Computed values

Q: What does PBE give for NbSi2C3 (I-4m2, tetragonal)?
A: The density of states within about 0.2 eV of the Fermi level is 0.437 states/eV per atom.

Q: What does PBE+D3(BJ) give for α-AlF3?
A: The calculated band gap is 7.82 eV.
Experiment gives AlF3 (R-3c) a band gap of 11.0 eV (approximate value).

Task: estimate the PET-OMat-S+D3(BJ) (machine-learned potential) result for Sc2O3 (R3m, rhombohedral) (+1% uniaxial strain along [1-100], other dimensions held).
Answer: energy relative to the unstrained cell 0.980 meV/atom and uniaxial stress, positive in tension 2.523 GPa

Task: estimate the PET-OMat-S (machine-learned potential) result for Co7Hf4Ge6 (Im-3m, cubic) (+2.4% biaxial strain in the (110) plane).
Answer: volume 14.7 Å³ per atom

Q: What does PBE+D3(BJ) give for ZnGeN2 (P-6m2, hexagonal)?
A: The density is 5.323 g/cm³, the mean distance to the nearest neighbour is 1.881 Å, the lattice constant a is 3.259 Å, the lattice constant c is 5.632 Å and the mean distance from the Ge site to its 3 nearest neighbours is 1.881 Å.

Task: estimate the HSE06@PBE result for AlGa2N3 (P3m1, trigonal) (at 8 GPa).
Answer: calculated band gap 3.99 eV
When AlGa2N3 (alloy, P63mc) is measured, the band gap is 4.09 eV (film, photoluminescence peak).

Task: estimate the r2SCAN+D3(BJ) result for MoWNb2Se8 (Pmm2, orthorhombic) (+0.5% biaxial strain in the (010) plane).
Answer: lattice constant a 3.394 Å, lattice constant b 12.85 Å, lattice constant c 5.882 Å, density 7.104 g/cm³, mean distance to the nearest neighbour 2.547 Å and shortest distance from Se to its first shell of neighbours 2.528 Å

Task: estimate the PBE0 result for Be2Mg2TeSe3 (R3m, rhombohedral).
Answer: calculated band gap 2.53 eV

Task: estimate the HSE06@PBE result for orthorhombic Ta3N5 (-3% biaxial strain in the (001) plane, other dimensions held).
Answer: calculated smallest direct gap 2.653 eV

Task: estimate the PBE result for Al2PAs (R3m, rhombohedral) (at 2 GPa).
Answer: volume 21.6 Å³ per atom

Q: What does PET-OMat-S (machine-learned potential) give for InScN2 (R-3m, rhombohedral)?
A: The shear modulus (Hill average) is 94.38 GPa, the Young's modulus (Hill average) is 240.2 GPa, the elastic constant C11 is 342.0 GPa, the elastic constant C12 is 107.1 GPa, the elastic constant C13 is 92.45 GPa and the elastic constant C33 is 320.2 GPa.

Task: estimate the PBEsol result for Al2GaN3 (P3m1, trigonal) (+0.75% biaxial strain in the (10-10) plane) (remark: doubtful).
Answer: hole mass (harmonic mean over directions) 0.558 m_e

Q: What does PBE give for chalcostibite CuSbS2 (Pnma) (-0.8% biaxial strain in the (001) plane)?
A: The calculated smallest direct gap is 0.922 eV.
Experimentally, unstrained CuSbS2 (Pnma) has a smallest direct gap of 1.6 eV (300 K, optical absorption).

Task: estimate the EAM (force field) result for Au7Pd (Fm-3m, cubic) (remark: without LO-TO splitting).
Answer: highest zone-center phonon 141 cm⁻¹

Q: What does PBE give for TiZrO4 (I-4m2, tetragonal) (-1% biaxial strain in the (001) plane)?
A: The lowest optical phonon at the zone centre (negative if imaginary) is -140.6 cm⁻¹.

Task: estimate the Stillinger-Weber (force field) result for a sheet of MoW2S6.
Answer: lowest optical phonon at the zone centre (negative if imaginary) 171.7 cm⁻¹